First-principles data

We ran PBEsol on trigonal zinc(II) sulfide in P3m1 (+1.6% [1-100] uniaxial strain) and found that its energy relative to the unstrained cell is 1.370 meV/atom and its uniaxial stress, positive in tension is 1.511 GPa.

When rhombohedral Al2GaB2N5 in R3m (R3m ordered phase, 0% dissimilar pairs) is calculated with HSEsol (remark: doubtful: it includes the strain energy of another functional's geometry), the energy relative to the R3m order with 25% unlike pairs is -9.495 meV/atom.

In the lab, Co2Si (α (orthorhombic), Pnma) shows a density of 7.42 g/cm³. When cubic dicobalt silicide in Fm-3m (AFM, alternating (110) planes) is calculated with PBE, the density is 6.625 g/cm³ and the mean distance to the nearest neighbour is 2.282 Å.

When TiNbO4 in P21 is calculated with SevenNet-0 (machine-learned potential), the lowest optical phonon at the zone centre (negative if imaginary) is 107.0 cm⁻¹.

We ran r²SCAN on orthorhombic Zn3Mg2O5 in Imm2 (under biaxial strain of +1.5% in the (010) plane) and found that its longest distance from Mg to its first shell of neighbours is 1.978 Å and its strain normal to the (010) plane is -1.281 %.

We ran r²SCAN on Cs2AgScCl6 in Fm-3m (remark: without LO-TO splitting) and found that its highest zone-center phonon is 296 cm-1.

In the lab, InAs (P63mc) shows a highest zone-centre phonon of 217.2 cm⁻¹ (nanostructure, 78 K, Raman scattering). When wurtzite InAs in P63mc is calculated with SevenNet-0 (machine-learned potential) (remark: without LO-TO splitting), the highest zone-center phonon is 189 cm-1.

We ran PBE on beta-LAH (+1% [001] uniaxial strain) (remark: doubtful) and found that its hole mass (harmonic mean over directions) is 6.593 m_e.